Boltzmann equation in r2SCAN+rVV10 predicts that DyCl3 (space group Cmcm) has a direction-averaged lattice contribution to the thermal conductivity at room temperature from Boltzmann transport theory at the r2SCAN level of 3.18 W/(m K), a lattice thermal conductivity along the least conductive direction at room temperature (BTE, r2SCAN) of 0.93 W/(m K), a fractional contribution of intermode tunnelling to κph at room temperature from the phonon Boltzmann equation in r2SCAN of 4 %, a mean phonon Γ/ω (r2SCAN+vdW, 300 K) of 2.8 % and a maximum-to-minimum directional phonon thermal conductivity ratio at room temperature from vdW-corrected r²SCAN of 5.8. Boltzmann equation in r2SCAN predicts that VZn2N3 (space group Cmc2_1) (temperature: 300, grain: 20) has a direction-averaged lattice contribution to the thermal conductivity at room temperature from Boltzmann transport theory at the r2SCAN level of 25.87 W/(m K), a lattice thermal conductivity along the least conductive direction at room temperature (BTE, r2SCAN) of 24.58 W/(m K), an anisotropy factor κ_lat(max)/κ_lat(min) at room temperature from the BTE with the r2SCAN meta-GGA of 1.10, an average frequency-normalised phonon linewidth at room temperature (Boltzmann transport, r2SCAN) of 1.3 %, a fractional contribution of intermode tunnelling to κph at room temperature from the phonon Boltzmann equation in r2SCAN of 1 % and a r2SCAN lattice thermal conductivity at room temperature for a grain size of 20 nm of 4.2 W/(m K). Boltzmann equation in r2SCAN+rVV10 predicts that BaB2S4 (space group I422) (temperature: 300) has a direction-averaged lattice contribution to the thermal conductivity at room temperature from Boltzmann transport theory at the r2SCAN level of 8.99 W/(m K). Boltzmann equation in r2SCAN predicts that CdLi2SiO4 (space group Pnma) (temperature: 300) has a direction-averaged lattice contribution to the thermal conductivity at room temperature from Boltzmann transport theory at the r2SCAN level of 6.36 W/(m K), a r2SCAN phonon thermal conductivity κph in the direction of poorest heat conduction at room temperature of 4.29 W/(m K), a ratio of the largest to the smallest principal lattice thermal conductivity at room temperature calculated with r2SCAN of 2.0, a mean relative phonon linewidth at room temperature (r2SCAN) of 1.8 % and a fractional contribution of intermode tunnelling to κph at room temperature from the phonon Boltzmann equation in r2SCAN of 6 %. Boltzmann equation in r2SCAN predicts that Sc2AlO6B (space group C2/m) (temperature: 300) has a direction-averaged lattice contribution to the thermal conductivity at room temperature from Boltzmann transport theory at the r2SCAN level of 7.79 W/(m K). Boltzmann equation in r2SCAN predicts that Mo4Zn3Li2N8 (space group P-3m1) (temperature: 300) has a direction-averaged lattice contribution to the thermal conductivity at room temperature from Boltzmann transport theory at the r2SCAN level of 12.55 W/(m K), a r2SCAN phonon thermal conductivity κph in the direction of poorest heat conduction at room temperature of 1.68 W/(m K), a ratio of the largest to the smallest principal lattice thermal conductivity at room temperature calculated with r2SCAN of 10.7, a mean relative phonon linewidth at room temperature (r2SCAN) of 1.3 % and a fractional contribution of intermode tunnelling to κph at room temperature from the phonon Boltzmann equation in r2SCAN of 3 %. Boltzmann equation in r2SCAN+rVV10 predicts that LuBaLiO3 (space group Cmcm) (temperature: 300) has a direction-averaged lattice contribution to the thermal conductivity at room temperature from Boltzmann transport theory at the r2SCAN level of 4.82 W/(m K) and a fractional contribution of intermode tunnelling to κph at room temperature from the phonon Boltzmann equation in r2SCAN of 6 %. Boltzmann equation in r2SCAN predicts that marcasite FeTe2 (space group Pnnm) has a direction-averaged lattice contribution to the thermal conductivity at room temperature from Boltzmann transport theory at the r2SCAN level of 18.44 W/(m K) and a r2SCAN lattice thermal conductivity at room temperature for a grain size of 50 nm of 7.6 W/(m K). Experimentally, it has a thermal conductivity of 3.36 W/(m K) (polycrystal, 300 K, measured total). Boltzmann equation in r2SCAN predicts that Pb2TeO5 (space group C2/c) (temperature: 300) has a direction-averaged lattice contribution to the thermal conductivity at room temperature from Boltzmann transport theory at the r2SCAN level of 1.48 W/(m K). Boltzmann equation in r2SCAN gives LuNaGe (space group F-43m) (temperature: 300, grain: 50) a direction-averaged lattice contribution to the thermal conductivity at room temperature from Boltzmann transport theory at the r2SCAN level of 9.48 W/(m K) and a r2SCAN lattice thermal conductivity at room temperature for a grain size of 50 nm of 2.1 W/(m K). Boltzmann equation in r2SCAN predicts that Be2ThSe4 (space group Cccm) (temperature: 300, grain: 50) has a direction-averaged lattice contribution to the thermal conductivity at room temperature from Boltzmann transport theory at the r2SCAN level of 4.43 W/(m K) and a r2SCAN lattice thermal conductivity at room temperature for a grain size of 50 nm of 2.3 W/(m K). Boltzmann equation in r2SCAN+rVV10 gives BaNiO2 (space group Cmcm) (temperature: 300) a direction-averaged lattice contribution to the thermal conductivity at room temperature from Boltzmann transport theory at the r2SCAN level of 6.97 W/(m K).